{"compound": "zinc-blende beryllium selenide", "method": "revPBE", "unit cell dimension a [Å]": 5.214, "experiment": "a = 5.13 Å (sphalerite)"}
{"compound": "aluminum nitride (AlN)", "method": "vdW-DF2", "compression modulus [GPa]": 181, "experiment": "bulk modulus 220 GPa (wurtzite)"}
{"compound": "Cs2Hg6S7", "space_group": "No. 102", "method": "DFT (r2SCAN)", "cohesive energy [eV atom⁻¹]": 2.18}
{"compound": "tetragonal thallium monosulfide", "space_group": "No. 140", "method": "LAK", "unit cell dimension a [Å]": 8.089, "c-axis lattice parameter [Å]": 7.041, "experiment": "a = 7.77, c = 6.79 Å (TlSe type, polycrystal, X-ray diffraction)"}
{"compound": "hexagonal Mn5Si3", "system": "on the r2SCAN structure", "method": "RPA", "cohesive energy [eV atom⁻¹]": 3.52}
{"compound": "scheelite-type strontium molybdate", "space_group": "No. 88", "method": "hybrid DFT (HSE06)", "cell volume per atom [Å³/atom]": 14.8, "experiment": "volume 14.55 Å³/atom (diffraction)"}
{"compound": "CdI2-type magnesium iodide", "space_group": "No. 164", "method": "DFT (r2SCAN)", "ΔHf [eV atom⁻¹]": -1.23, "experiment": "formation enthalpy -364 kJ/mol (298 K)"}
{"compound": "CsSbSe2", "space_group": "No. 14", "method": "BLYP", "cell volume per atom [Å³/atom]": 44.3, "experiment": "volume 35.65 Å³/atom (diffraction)"}
{"compound": "orthorhombic GeS", "space_group": "Pnma", "method": "DFT (PBEsol)", "cell volume per atom [Å³/atom]": 19.6, "experiment": "volume 20.54 Å³/atom (diffraction)"}
{"compound": "MgCu2 Laves phase", "method": "HSE06+D3", "cell volume per atom [Å³/atom]": 13.7, "experiment": "volume 14.42 Å³/atom (diffraction)"}
{"compound": "Ba2B6O9(OH)4", "space_group": "No. 4", "method": "HSEsol", "computed VBM–CBM gap [eV]": 7.24}
{"compound": "CuAl2-type iron digermanide", "method": "DFT-LDA", "spin magnetic moment of Fe [μ_B]": 1.08, "experiment": "ordered moment 1 μB (for Fe, 4.2 K, approximate)"}
{"compound": "Cs2ZnGe3Se8", "space_group": "No. 19", "method": "AM05", "remark": "it relaxed far from the starting structure", "cell volume per atom [Å³/atom]": 33.3, "experiment": "volume 30.14 Å³/atom (293 K, diffraction)"}
{"compound": "Ba2YInTe5", "space_group": "No. 36", "method": "HSEsol", "computed VBM–CBM gap [eV]": 1.38, "experiment": "band gap 1.36 eV (powder, diffuse reflectance)"}
{"compound": "magnesium oxide (MgO)", "system": "on the r2SCAN structure", "method": "PBE0", "computed smallest direct gap [eV]": 7.28, "experiment": "band gap 7.8 eV (magnesia)"}
{"compound": "phenacite-type lithium tungstate", "method": "r2SCAN+D3", "unit cell dimension a [Å]": 14.243, "c-axis lattice parameter [Å]": 9.506, "experiment": "a = 14.376, c = 9.616 Å (powder X-ray diffraction)"}
{"compound": "rhombohedral bismuth selenide", "space_group": "No. 166", "method": "DFT-LDA", "unit cell dimension a [Å]": 4.103, "c-axis lattice parameter [Å]": 27.970, "experiment": "a = 4.14 Å"}
{"compound": "InAlP2", "space_group": "I-42d", "system": "on the r2SCAN structure", "method": "GLLB-SC", "computed VBM–CBM gap [eV]": 2.91, "experiment": "In0.5Al0.5P (zincblende random alloy, F-43m): smallest direct gap 2.6 eV (film, low-temperature optical absorption)"}
{"compound": "KY(TeO3)2", "space_group": "Pnma", "system": "on the r2SCAN structure", "method": "r2SCAN0", "computed smallest direct gap [eV]": 5.19}
{"compound": "α-magnesium bismuthide", "space_group": "No. 164", "method": "DFT-LDA", "ΔHf [eV atom⁻¹]": -0.27, "experiment": "formation enthalpy -36.5 kcal/mol"}
{"compound": "PbCuAsS3", "space_group": "Pmn21", "method": "RPBE", "remark": "of the electrons alone, at long wavelengths", "real part of the refractive index": 2.86, "birefringence δ": 0.118}
{"compound": "GdRh2", "space_group": "Fd-3m", "method": "HSE06+D3", "ΔHf [eV atom⁻¹]": -0.86, "experiment": "formation enthalpy -196.2 kJ/mol, or -0.6778 eV/atom (powder, direct synthesis calorimetry)"}
{"compound": "monoclinic double perovskite strontium yttrium niobate", "method": "revPBE", "unit cell dimension a [Å]": 5.875, "unit cell dimension b [Å]": 5.964, "c-axis lattice parameter [Å]": 10.193, "crystallographic angle β [deg]": 124.97}
{"compound": "dimorphite (tetraarsenic trisulfide)", "method": "r2SCAN+D3", "computed VBM–CBM gap [eV]": 2.16}